Compound  Space group  System  experiment  Functional  Remark  Atomic volume [Å³/atom]
Ni5Cu3  R-3m, rhombohedral  -  -  EAM (force field)  -  11
SnTiSe2Te2  P3m1, trigonal  under 1.5 GPa pressure  -  rev-vdW-DF2  -  26
CdCo2AsP  I4mm  -  -  PBEsol  -  14
ZnB2GeN4  I-42m, tetragonal  -  -  PET-OMat-S (machine-learned potential)  -  8
Ta5W3  Im-3m, cubic  -  -  r2SCAN  -  17
Hg7Se6Te  R3m, rhombohedral  under 1 GPa pressure  -  Stillinger-Weber (force field)  -  28
ZrSe3  Cmcm  at 1 GPa  ZrSe3 (P21/m) at ambient pressure: volume = 23.74 Å³/atom (diffraction)  GFN1-xTB (tight binding)  -  22
MgCdS2  P4/mmm  at 12 GPa  -  r2SCAN  -  17
In6N2P3As  P3m1, trigonal  -  -  MACE-MPA-0 (machine-learned potential)  -  23
Ru2Ni6Si3Ge  Pm, monoclinic  biaxial ε_∥ = -0.5%, (100) plane  -  PET-MAD-S 1.6 (machine-learned potential)  -  12
kappa-phase Zr9Mo4Fe  -  -  -  PBE  -  20
HfTaV2C4  C2/m  -  -  PET-MAD-S 1.6 (machine-learned potential)  -  10
Sc3C2  P-3m1, trigonal  -  -  HSEsol+SOC  -  16
Co5Cu  P-6m2, hexagonal  -  -  EAM (force field)  -  11
Rh2Co3  Fmmm, orthorhombic  under 5 GPa pressure  -  PBEsol  -  12
Na2GeSSe2  Cmc21, orthorhombic  -  -  PBEsol  -  27
MoCu3S4  P-42m, tetragonal  -  -  PBEsol  -  18
Pt4Cu3Al  I4/mmm, tetragonal  biaxial ε_∥ = -1%, (001) plane  -  EAM (force field)  doubtful: it relaxed to a cell whose proportions differ from the given one's by over 8%  13
ScO2  P42/mnm  -  -  HSE06  -  13
21R-carborundum  R3m, rhombohedral  under 4 GPa pressure  SiC (P3m1) at ambient pressure: volume = 10.33 Å³/atom (diffraction)  GFN1-xTB (tight binding)  -  11
Pt12CoNi2  I4/m, tetragonal  -  -  SevenNet-0 (machine-learned potential)  -  15
Ta4VW  P4mm, tetragonal  -  -  PET-OMat-S (machine-learned potential)  -  17
V2MoO8  C2, monoclinic  -  V2MoO8 (Cmm2): volume = 13.18 Å³/atom (diffraction)  PBEsol  -  13
RuIrO4  Pmn21, orthorhombic  -  -  LDA  -  10
CdZn3GeO6  R3m, rhombohedral  -  -  SevenNet-l3i5 (machine-learned potential)  -  12
CdInSbSe  R3m, rhombohedral  -  -  r2SCAN  -  32
NbWMoS6  P3m1  -  -  HSE06+D3(BJ)  -  17
Co2PdGeSi2  P4/mmm, tetragonal  under 12 GPa pressure  -  PBEsol  -  12
L12 TiIr3  Pm-3m  at 8 GPa  TiIr3 (Pm-3m) at ambient pressure: volume = 14.36 Å³/atom (diffraction)  PBEsol  -  14
MgZn2SeTe2  P3m1  -  -  PET-OMAD-S (machine-learned potential)  -  28
GdRhGa  Cmcm, orthorhombic  -  -  PBEsol  -  19
MnP-type zirconium monotelluride  Pnma, orthorhombic  under 1 GPa pressure  ZrTe (Pnma) at ambient pressure: volume = 24.20 Å³/atom (293 K, diffraction)  MS-PBEl  -  24